Task: estimate the PET-OMat-S (machine-learned potential) result for the V$_{\mathrm{Ag}}^{×}$ defect (site 1 of 3) in monoclinic Ba$_6$Ag$_5$Ga (space group C2/m, monoclinic) (24-atom cell, from the pure elements).
Answer: energy of formation 0.49 eV

Q: What does r²SCAN+rVV10 give for a (001)-oriented surface of monoclinic Ca$_2$RuSi$_2$ (space group C2/m, monoclinic) (8.8 Å film)?
A: The density of states N(E) averaged over approximately E$_F$ ± 0.2 eV is 0.703 states/eV per atom.

Task: estimate the HSE12 result for a (10$\bar{1}$0)-oriented surface of rhombohedral MgHfSn$_2$ (space group R$\bar{3}$m, rhombohedral) (8.6 Å film).
Answer: density of states N(E) averaged over approximately E$_F$ ± 0.2 eV 0.278 states/eV per atom

Q: What does HISS give for a (010)-oriented surface of monoclinic KZrSe$_2$F (space group P2$_1$/m, monoclinic) (3.8 Å film) (remark: doubtful: it includes the strain energy of another functional's geometry)?
A: The surface energy per unit area is 0.39 J m-2.

Task: estimate the r²SCAN+SOC result for a neutral Mo vacancy (12-fold site) in WMo (space group R3) (32-atom cell).
Answer: density of states N(E) averaged over approximately E$_F$ ± 0.4 eV 0.542 states/eV per atom

Q: What does DFT-HSE06 give for rhombohedral hexalithium uranate (Li$_6$UO$_6$) (space group R$\bar{3}$m, rhombohedral)?
A: The atomic volume is 11.3 Å3/atom.
When it is measured, the volume is 11.35 Å³/atom (diffraction).

Task: estimate the DFT-PBEsol result for cubic MgGa$_3$ (space group Pm$\bar{3}$m, cubic).
Answer: unit cell dimension a 4.135 Å

Q: What does DFT-HSE06 give for the Mg$_{\mathrm{Pt}}^{×}$ defect (site 1 of 4) in tetragonal Mg$_2$ZrPt$_9$ (space group P4/mmm, tetragonal) (24-atom cell, from the pure elements) (remark: doubtful: it includes the strain energy of another functional's geometry)?
A: The energy of formation is 0.41 eV.

Task: estimate the v2-sregTM result for rhombohedral Ge$_7$Si$_5$C$_2$ (space group R3m, rhombohedral).
Answer: density of states N(E) averaged over approximately E$_F$ ± 0.4 eV 0.093 states/eV per atom

Q: What does DFT-PBEsol give for the (10-10) surface of Ca3IrIn3Ge2 (space group P-62m) (12.6 Å film)?
A: The work function φ is 3.22 eV.

Q: What does DFT-PBEsol give for trigonal Ti$_{10}$Ga$_6$C (space group P$\bar{3}$1m, trigonal)?
A: The density of states N(E) averaged over approximately E$_F$ ± 0.4 eV is 0.922 states/eV per atom.

Task: estimate the DFT-r2SCAN result for a (11$\bar{2}$0)-oriented surface of rhombohedral Pt$_2$Cu$_3$Al$_2$ (space group R3m, rhombohedral) (5.5 Å film).
Answer: average nearest-neighbor distance 2.487 Å, film thickness (nucleus to nucleus) 4.289 Å and smallest interatomic separation 2.421 Å